Simulation summary

rhombohedral ordered InP0.75As0.25 (space group R3m, no. 160), biaxial ε_∥ = +1%, (0001) plane by GFN1-xTB (tight binding) -> energy relative to the unstrained structure 1.804 meV per atom, ⟨σ_∥⟩ (tension positive) 1.074 GPa
willemite-II Si3N4 (space group I-43d, no. 220) by PBE+D4 (remark: doubtful: it includes the strain energy of another functional's geometry) -> formation energy per atom -1.17 eV atom⁻¹ [observed: Si3N4 (P63): formation enthalpy = -828 kJ/mol (powder, 298.15 K, fluorine combustion calorimetry)]
trigonal HfWN2 (space group P-3m1, no. 164), biaxial ε_∥ = +0.5%, (10-10) plane by DFT (PBEsol) -> volume per atom 10.8 Å³/atom
cubic Ti3TlC (space group Pm-3m, no. 221) by MACE-MPA-0 (machine-learned potential) -> formation energy per atom -0.45 eV atom⁻¹
Mn2VSbTe5, freestanding sheet by DFT (PBEsol) -> DOS within ~0.2 eV of E_F 0.642 states/eV per atom, degree of spin polarisation around E_F 55.11 %, largest local spin magnetic moment μ_spin 4.048 μ_B
SrZn2Ge2 (space group I4/mmm) by r2SCAN+rVV10 (remark: doubtful: it includes the strain energy of another functional's geometry) -> formation energy per atom -0.43 eV atom⁻¹
tetragonal RuCo2NiSi8 (space group P4/mmm, no. 123) by DFT (PBE) -> DOS within ~0.4 eV of E_F 0.361 states/eV per atom
2H-Ge by PET-MAD-S 1.6 (machine-learned potential) -> volume per atom 23.0 Å³/atom [observed: Ge (Fd-3m): volume = 22.64 Å³/atom (298 K, diffraction)]
tetragonal Ba3ZrHf2O9 (space group P4/mmm, no. 123) by DFT (PBE) -> conduction-band effective mass 0.50 m_e
rhombohedral ordered Sc0.5Al0.5N (space group R-3m, no. 166), biaxial ε_∥ = -1%, (11-20) plane by vdW-DF-cx (remark: without LO-TO splitting) -> highest phonon wavenumber at q = 0 (without LO–TO splitting) 695 cm⁻¹
monoclinic Bi2RuFeO6 (space group C2/m, no. 12), 1.5 GPa by LAK -> DOS within ~0.2 eV of E_F 0.264 states/eV per atom, degree of spin polarisation around E_F -98.21 %, largest local spin magnetic moment μ_spin 4.076 μ_B
hexagonal GaPbO2 (space group P6_3/mmc, no. 194) by MACE-MPA-0 (machine-learned potential) -> formation energy per atom -1.07 eV atom⁻¹
monoclinic ordered Cd0.5Zn0.5MnTe2 (space group Cm, no. 8), biaxial ε_∥ = -2%, (001) plane by DFT (PBEsol) -> largest local spin magnetic moment μ_spin 4.228 μ_B, energy relative to the unstrained structure 4.437 meV per atom, ⟨σ_∥⟩ (tension positive) -1.102 GPa
tetragonal Pb2AlNbO6 (space group P4/mmm, no. 123) by MACE-MPA-0 (machine-learned potential) -> elastic modulus C44 98.32 GPa, Poisson's ratio (Hill) 0.268, polycrystalline longitudinal sound velocity 5.935 km/s, v_t (polycrystal) 3.341 km/s, Debye temperature from elastic constants 473.1 K
tetragonal PbNdV2O5 (space group P4/mmm, no. 123) by CHGNet 0.3.0 (machine-learned potential) -> volume per atom 13.9 Å³/atom
monoclinic ZrSi5C3Ge3 (space group Pm, no. 6), 8 GPa by DFT (PBEsol) -> DOS within ~0.4 eV of E_F 0.290 states/eV per atom